InGaAl₂Sb₄ (space group P1), Cm ordering, 46% unlike pairs / PBEsol / theoretical band-gap energy 0.37 eV
alpha-MgCl₂ (space group R-3m), at a pressure of 2 GPa / PBE+D3(BJ) / theoretical band-gap energy 5.65 eV; vs experimental value: MgCl2 (R-3m) at ambient pressure: band gap = 9.2 eV
IrRhPt₆ (space group P-6m2) / r²SCAN / theoretical band-gap energy 0.00 eV
Y2ScAlN4 (space group R-3m), +1% biaxial strain in the (10-10) plane / PBE / theoretical band-gap energy 0.36 eV
Al₃PAs₂ (space group P3m1), +0.5% (11-20) biaxial strain / PBE / theoretical band-gap energy 1.36 eV
Bi2TiCoO6 (space group Fm-3m) / HSE06 (remark: doubtful: the run may have ended in a false, metastable or unconverged electronic or spin state) / theoretical band-gap energy 0.00 eV
CdMnSeTe (space group R3m), spins ferromagnetic / PBEsol / theoretical band-gap energy 0.31 eV
KLiTaNbO6 (space group C2), on the lattice of LiAgTaNbO6 / HSE06@PBE / theoretical band-gap energy 5.77 eV
BAlN₂ (space group P3m1) / GW (G0W0@LDA) / theoretical band-gap energy 5.71 eV
Ga₂InAlP₄ (space group P3m1), P3m1 ordering, 40% unlike pairs / HSE06@PBE / theoretical band-gap energy 1.71 eV
cubic RbPbI₃ / PBE / theoretical band-gap energy 1.47 eV
RuCuAg (space group I4mm) / PBEsol / theoretical band-gap energy 0.00 eV
ZrTiO₄ (space group P-4m2), at a pressure of 3 GPa / HSE06 / theoretical band-gap energy 3.91 eV; vs experimental value: ZrTiO4 (alloy, Pbcn) at ambient pressure: band gap = 3.65 eV (diffuse reflectance at room temperature)
rutile-type FeF₂, uniaxial ε_[001] = +1%, ε⊥ = 0 / r2SCAN0 / theoretical band-gap energy 4.67 eV
SnSi₇ (space group Pm), -1% (001) biaxial strain / GFN1-xTB (tight binding) / theoretical band-gap energy 0.00 eV
Hf₃SnO₈ (space group P4/mmm) / GLLB-SC / theoretical band-gap energy 3.61 eV
In₂Al₃N₂As₃ (space group R3m), at a pressure of 2 GPa / LDA / theoretical band-gap energy 0.00 eV
Na2O (space group Fm-3m) / LDA / theoretical band-gap energy 2.18 eV
NiCr2Se4 (space group Fd-3m), +1.5% uniaxial strain along [001], other dimensions held / PBE (remark: doubtful) / theoretical band-gap energy 0.00 eV
La₂AlRuO₆ (space group P4/mmm) / LAK / theoretical band-gap energy 0.00 eV
Sc4GaAl3N8 (space group Pm), +2% uniaxial strain along [100], other dimensions held / PBEsol / theoretical band-gap energy 0.60 eV
corundum V₂O₃ (space group R-3c) / PBE / theoretical band-gap energy 0.00 eV; vs experimental value: V2O3 (monoclinic, antiferromagnetic insulator, C2/c): band gap = 0.75 eV (single crystal, optical conductivity)
Sr₃AsSb (space group Pm-3m) / GW (G0W0@PBE) / theoretical band-gap energy 0.64 eV
HfTaNbTiO₈ (space group Cmm2) / TPSS / theoretical band-gap energy 0.00 eV